First-principles data

Calculations on SrCaCr2O4 (No. 123) with r2SCAN+rVV10 yield a theoretical smallest valence-to-conduction band separation at the same k-point of 1.01 eV.

Calculations on strontium nitride bromide (Sr2NBr) (No. 166) with DFT-PBE yield a theoretical smallest valence-to-conduction band separation at the same k-point of 2.00 eV.

Calculations on RbCrO3F (No. 9) with hybrid DFT (HSE06) yield a theoretical smallest valence-to-conduction band separation at the same k-point of 4.34 eV.

Calculations on RbTlIn2S4 (No. 124) with hybrid DFT (HSE06) yield a theoretical smallest valence-to-conduction band separation at the same k-point of 2.95 eV.

Calculations on BiAsPoSe2 (No. 14) with hybrid DFT (HSE06) yield a theoretical smallest valence-to-conduction band separation at the same k-point of 1.19 eV.

Calculations on ThI2Br2 (No. 74) with hybrid DFT (HSE06) yield a theoretical smallest valence-to-conduction band separation at the same k-point of 3.50 eV.

With DFT-PBE, we obtain for siderite (iron carbonate) a theoretical smallest valence-to-conduction band separation at the same k-point of 0.33 eV.

Calculations on LuInSe2 (R-3m) with hybrid DFT (HSE06) yield a theoretical smallest valence-to-conduction band separation at the same k-point of 2.01 eV.

Calculations on LiAg2FeF6 (No. 225) with r2SCAN+U yield a theoretical smallest valence-to-conduction band separation at the same k-point of 2.76 eV.

With hybrid DFT (HSE06), we obtain for Sr2SnTe3 (No. 31) a theoretical smallest valence-to-conduction band separation at the same k-point of 1.17 eV.

With r2SCAN+D4, we obtain for C2H6OSe (No. 2) a theoretical smallest valence-to-conduction band separation at the same k-point of 4.25 eV.

With hybrid DFT (HSE06), we obtain for CaLu2Hf4N4S6 (No. 6) (spin polarization neglected) a theoretical smallest valence-to-conduction band separation at the same k-point of 1.41 eV and a density of 7.37 g cm⁻³.

Calculations on A-site-ordered perovskite BiMn3Cr4O12 with r2SCAN+U yield a theoretical smallest valence-to-conduction band separation at the same k-point of 1.33 eV.

Calculations on LiZnP (F-43m) with hybrid DFT (HSE06) yield a theoretical smallest valence-to-conduction band separation at the same k-point of 2.65 eV.

With HSEsol, we obtain for Li2BaSiSe4 (No. 40) a theoretical smallest valence-to-conduction band separation at the same k-point of 3.63 eV, a density of 4.09 g cm⁻³ and a formation energy ΔEcp relative to the most competing phases of 14 meV per atom. As measured, Li2BaSiSe4 (tetragonal, I-42m) has a band gap of 2.47 eV and a density of 4.16 g/cm³ (calculated from X-ray cell).

Calculations on Ca2ZrO4 (No. 36) with hybrid DFT (HSE06) yield a theoretical smallest valence-to-conduction band separation at the same k-point of 4.75 eV.

With r2SCAN+rVV10, we obtain for TlVI3 (P63/mmc) a theoretical smallest valence-to-conduction band separation at the same k-point of 1.69 eV.

With hybrid DFT (HSE06), we obtain for lithium orthosilicate (Li4SiO4) (No. 114) a theoretical smallest valence-to-conduction band separation at the same k-point of 7.12 eV.

With r2SCAN+rVV10, we obtain for cesium sodium scandium chloride (Cs2NaScCl6) (No. 166) a theoretical smallest valence-to-conduction band separation at the same k-point of 4.39 eV.

With hybrid DFT (HSE06), we obtain for cubic FeZrF6 a theoretical smallest valence-to-conduction band separation at the same k-point of 3.52 eV.

With HSEsol, we obtain for thallium gallium disulfide (TlGaS2) (No. 119) a theoretical smallest valence-to-conduction band separation at the same k-point of 2.39 eV, a density of 6.24 g cm⁻³ and a formation energy ΔEcp relative to the most competing phases of 60 meV per atom. In the lab, TlGaS2 (C2/c) shows a density of 5.72 g/cm³ (single crystal, 293 K). In the lab, TlGaS2 (monoclinic, C2/c) shows a smallest direct gap of 2.62 eV (single crystal, low temperature, exciton peak plus estimated exciton binding energy, exciton absorption).

Calculations on Cu3TaSeS3 (No. 160) with hybrid DFT (HSE06) yield a theoretical smallest valence-to-conduction band separation at the same k-point of 2.34 eV, a density of 5.46 g cm⁻³ and a formation energy ΔEcp relative to the most competing phases of 411 meV per atom.

With hybrid DFT (HSE06), we obtain for KLiS2O7 (No. 5) a theoretical smallest valence-to-conduction band separation at the same k-point of 7.66 eV.

With hybrid DFT (HSE06), we obtain for boron nitride (BN) (No. 186) a theoretical smallest valence-to-conduction band separation at the same k-point of 9.12 eV. In experiments on BN (hexagonal (layered), P63/mmc), the smallest direct gap is 6.42 eV (film, 300 K, photocurrent excitation spectroscopy).